First-principles data

PBEsol gives a free-standing 2D crystal of ordered GaSe0.5S0.5 a theoretical energy gap of 2.19 eV.

GLLB-SC gives a (111)-oriented surface of cuprite (Cu2O) (9.9 Å thick film) a theoretical energy gap of 1.20 eV. When bulk Cu2O (Pn-3m) is measured, the band gap is 2.17 eV.

PBEsol predicts that a (11-20)-oriented surface of Ga2Te3 [R-3m, rhombohedral] (8.1 Å thick film) has a theoretical energy gap of 0.76 eV. In the lab, bulk Ga2Te3 (sphalerite type, F-43m) shows a band gap of 1.1 eV.

PBE gives a (110)-oriented surface of beta-SiC (hydrogen-terminated film, 15.4 Å thick) a theoretical energy gap of 1.69 eV. Measurements on bulk SiC (β (cubic, 3C), F-43m) find a band gap of 2.3 eV.

LDA predicts that the (110) surface of TiVGe4 [F222] (8.6 Å film) has a theoretical energy gap of 0.00 eV.

LDA gives ordered Sc0.6In0.4N [I4/mmm, tetragonal] a theoretical energy gap of 0.30 eV.

PBE0@PBE gives a (001)-oriented surface of periclase (MgO) (12.6 Å thick film) a theoretical energy gap of 5.93 eV. In the lab, bulk MgO (rocksalt, Fm-3m) shows a band gap of 7.77 eV (300 K).

GW (G0W0 from PBE) predicts that ordered Ga0.75Al0.25N [Cm, monoclinic] has a theoretical energy gap of 3.45 eV. Experimentally, Ga0.75Al0.25N (alloy, P63mc) has a band gap of 3.95 eV (film, 106 nm, 300 K, spectroscopic ellipsometry).

PBE predicts that a free-standing 2D crystal of SnGeBi2Sb2Te8 has a theoretical energy gap of 0.23 eV.

r²SCAN gives La2BiAlO6 [R-3, rhombohedral] a theoretical energy gap of 2.30 eV.

PBE gives a (100)-oriented surface of tetragonal SrHfO3 (8.7 Å thick film) (remark: doubtful) a theoretical energy gap of 3.56 eV. Experiment gives bulk SrHfO3 (cubic perovskite, Pm-3m) a band gap of 6.1 eV.

HSE06@PBE predicts that the (010) surface of Y2GaAlN4 [Cm] (8.7 Å film) has a theoretical energy gap of 2.43 eV.

HSE06@PBE gives a (0001)-oriented surface of GaAlO3 [R-3, rhombohedral] (4.5 Å thick film) a theoretical energy gap of 4.39 eV. When GaAlO3 (alloy, R-3c) is measured, the band gap is 6.45 eV (film, XPS energy-loss onset).

PBEsol gives CuAl7 [Pmmm, orthorhombic] a theoretical energy gap of 0.00 eV.

PBE0@PBE predicts that a free-standing 2D crystal of ZnSnS2 [R3m, rhombohedral] (N = 2 layers) has a theoretical energy gap of 2.66 eV.

optB88-vdW gives a (100)-oriented surface of RuVO4 [Cmmm, orthorhombic] (6.5 Å thick film) a theoretical energy gap of 0.00 eV.